Calculated properties

SevenNet-0 (machine-learned potential) run on MgSnSe2 (R-3m), at 2 GPa (remark: without LO-TO splitting) finished: highest-frequency Γ mode without LO–TO splitting = 275 1/cm
PET-OMAD-S (machine-learned potential) run on orthorhombic RuRhPtAl3 (Amm2), biaxial ε_∥ = -3%, (001) plane (remark: without LO-TO splitting) finished: highest-frequency Γ mode without LO–TO splitting = 390 1/cm
r²SCAN run on D019 MoIr3 (remark: without LO-TO splitting) finished: highest-frequency Γ mode without LO–TO splitting = 217 1/cm
GGA-PBEsol run on rhombohedral In2Ga3NAs4 (R3m) (remark: without LO-TO splitting) finished: highest-frequency Γ mode without LO–TO splitting = 564 1/cm
r²SCAN run on rhombohedral ordered Cd0.8Hg0.2S0.6Te0.4 (R3m), [11-20]–[1-100] shear strain: +4.5% (remark: without LO-TO splitting) finished: highest-frequency Γ mode without LO–TO splitting = 284 1/cm
MACE-MPA-0 (machine-learned potential) run on tetragonal MnPd8 (I4/mmm) (remark: without LO-TO splitting) finished: highest-frequency Γ mode without LO–TO splitting = 190 1/cm
GGA-PBEsol run on LiO (P-6m2), +3% shear strain between [0001] and [11-20] (remark: without LO-TO splitting) finished: highest-frequency Γ mode without LO–TO splitting = 838 1/cm; vs experimental value: unstrained LiO (P63/mmc): highest zone-centre phonon 790 cm⁻¹ (powder, Raman)
MACE-MPA-0 (machine-learned potential) run on orthorhombic Cu3AsS4, biaxial ε_∥ = -0.5%, (100) plane (remark: without LO-TO splitting) finished: highest-frequency Γ mode without LO–TO splitting = 298 1/cm
r²SCAN run on KNa2P (Fm-3m) (remark: without LO-TO splitting) finished: highest-frequency Γ mode without LO–TO splitting = 173 1/cm
optB88-vdW run on Sr2GaAl (R3m) (remark: doubtful: differences from other cells or methods may come from unequal k-meshes, smearings or other settings; without LO-TO splitting) finished: highest-frequency Γ mode without LO–TO splitting = 295 1/cm
rVV10 run on rhombohedral MoV2S6 (R-3), +2.4% [11-20] uniaxial strain, lateral dimensions fixed (remark: without LO-TO splitting) finished: highest-frequency Γ mode without LO–TO splitting = 404 1/cm
HSE06 run on tetragonal HgBe4S5 (I-4m2) (remark: without LO-TO splitting) finished: highest-frequency Γ mode without LO–TO splitting = 647 1/cm
SevenNet-0 (machine-learned potential) run on cubic Zn2PbO4 (Fd-3m) (remark: without LO-TO splitting) finished: highest-frequency Γ mode without LO–TO splitting = 555 1/cm
r²SCAN run on hexagonal Ti2S (P6_3/mmc) (remark: without LO-TO splitting) finished: highest-frequency Γ mode without LO–TO splitting = 358 1/cm
PET-OMat-S (machine-learned potential) run on tetragonal AgTi4 (I4/mmm), [100]–[001] shear strain: +1.5% (remark: without LO-TO splitting) finished: highest-frequency Γ mode without LO–TO splitting = 252 1/cm
GGA-PBEsol run on Mg2PtRhCu4 (I4/mmm) (remark: without LO-TO splitting) finished: highest-frequency Γ mode without LO–TO splitting = 336 1/cm